First-principles data

Calculations on Zn4HgTe5 in R3m with BEEF-vdW (remark: doubtful: the gap is so narrow that the bands may be inverted) yield a mean electron effective mass of 0.03 electron masses.
Calculations on NaIrS2 in P-3m1 with HSE06 hybrid DFT yield a computed smallest direct gap of 2.390 eV.
With DFT-LDA, we obtain for trigonal Pb2TeCl2 in No. 164 a formation energy of -1.05 eV per atom.
With r²SCAN+D3(BJ), we obtain for rhombohedral HfTi2S6 in No. 148 (remark: without LO-TO splitting) a highest zone-center phonon frequency of 357 cm⁻¹.
With GGA-PBEsol, we obtain for orthorhombic Nb3Cu2AuZn6 in No. 65 a density of states within about 0.4 eV of the Fermi level of 0.396 states/eV per atom, a shear modulus (Hill average) of 60.26 GPa, a Young's modulus (Hill average) of 159.5 GPa, a highest zone-centre vibration of the computed cell of 244.8 cm⁻¹, an energy of mixing from NbCuZn2 and NbAuZn2 in the P4/mmm structure of -1.120 meV/atom and a Poisson's ratio (Hill average) of 0.323.
Calculations on trigonal Ce2N2Se in No. 164 ((0001)-plane biaxial strain: -3%) with HSE06 hybrid DFT yield a lattice constant a of 3.783 Å, a lattice constant c of 7.081 Å, a density of 7.326 g/cm³, a mean distance to the nearest neighbour of 2.409 Å, a shortest distance from N to its first shell of neighbours of 2.253 Å and a longest distance from N to its first shell of neighbours of 2.324 Å. Experimentally, unstrained Ce2N2Se (P-3m1) has c = 7.048 Å (single crystal, single-crystal X-ray diffraction).
With SCAN0, we obtain for tetragonal AuGaSe2 in No. 84 a computed band gap of 4.25 eV.
Calculations on rhombohedral ordered AlP0.8Sb0.2 in No. 160 with AM05 (remark: doubtful: it includes the strain energy of another functional's geometry) yield a formation energy of -0.39 eV per atom.